{"compound": "TaNbC2", "space_group": "Pm", "method": "LDA", "remark": "doubtful: it includes the strain energy of another functional's geometry", "formation energy [eV/atom]": -0.66}
{"compound": "B20-type MnGe", "system": "moments aligned in the same direction", "method": "AM05", "magnetic moment [μB/atom]": 0.91, "lab value": "MnGe (cubic B20 (FeSi type), P213): saturation moment per atom = 1 μB (ceramic, high-field magnetisation)"}
{"compound": "cerium copper hafnium nitride CeCuHf₂N₄", "space_group": "Cmcm, #63", "system": "biaxial ε∥ = +1.6%, (001) plane", "method": "GGA-PBEsol", "calculated band gap [eV]": 0.00}
{"compound": "Al₃GaBP₅", "space_group": "Cm, #8", "method": "HSE06", "volume [Å³/atom]": 18.4}
{"compound": "Mo-W-Pt compound MoWPt₄", "space_group": "C2/m, #12", "system": "biaxial ε∥ = +0.8%, (100) plane", "method": "PET-MAD-S 1.6 (machine-learned potential)", "energy relative to the unstrained cell [meV/atom]": 2.927, "mean in-plane stress, positive in tension [GPa]": 3.868}
{"compound": "lead phosphide Pb₃P₄", "space_group": "P-43m, #215", "method": "OFR2", "remark": "doubtful: the gap is so narrow that the bands may be crossed or inverted", "calculated band gap [eV]": 0.13}
{"compound": "Pd5Zn4Al", "space_group": "P4/mmm", "method": "SCAN+rVV10", "calculated band gap [eV]": 0.00}
{"compound": "Sc-Cu compound Sc₃Cu₄", "space_group": "I4/mmm, #139", "method": "BLYP", "magnetic moment [μB/atom]": 0.11}
{"compound": "Mn-Ni-Cu compound MnNiCu₅", "space_group": "Cm, #8", "method": "r²SCAN", "remark": "not the ground state", "calculated band gap [eV]": 0.00}
{"compound": "alpha-WO₃", "space_group": "P4/ncc, #130", "system": "uniaxial [100] strain of +1.2%", "method": "SevenNet-l3i5 (machine-learned potential)", "energy relative to the unstrained cell [meV/atom]": 0.848, "uniaxial stress, positive in tension [GPa]": 1.723}
{"compound": "tin silicide SnSi₅", "space_group": "R32, #155", "method": "GAM", "bulk modulus [GPa]": 81}
{"compound": "MgAl₂O₄ spinel", "system": "uniaxial [111] strain of +1.5%", "method": "rigid-ion Morse (force field)", "energy relative to the unstrained cell [meV/atom]": 2.003, "uniaxial stress, positive in tension [GPa]": 4.587}
{"compound": "Ti₂Co₂Pd₂GaAl", "space_group": "P-4m2, #115", "system": "in the Mn₂Co₂Pd₂GaAl lattice", "method": "AM05", "density of states within about 0.2 eV of the Fermi level [states/eV per atom]": 0.911, "spin polarisation near the Fermi level [%]": -2.72, "largest spin moment on one atom [μB]": 0.155}
{"compound": "Hf-Al compound Hf₃Al", "space_group": "Pm-3n, #223", "method": "PET-MAD-S 1.6 (machine-learned potential)", "formation energy [eV/atom]": -0.17}
{"compound": "In₂Ga₃P₄As", "space_group": "Cm, #8", "system": "P = 4 GPa", "method": "HSE06", "lattice constant a [Å]": 13.08, "lattice constant b [Å]": 3.934, "lattice constant c [Å]": 9.694, "density [g/cm³]": 4.866, "mean distance to the nearest neighbour [Å]": 2.377, "shortest distance from Ga to its first shell of neighbours [Å]": 2.323}
{"compound": "L10 FeNi", "method": "GGA-PBEsol", "magnetic moment [μB/atom]": 1.58, "lab value": "Fe0.5Ni0.5 (alloy, Fm-3m): saturation moment per atom = 1.56 μB (single crystal, 300 K, disordered, volume magnetization)"}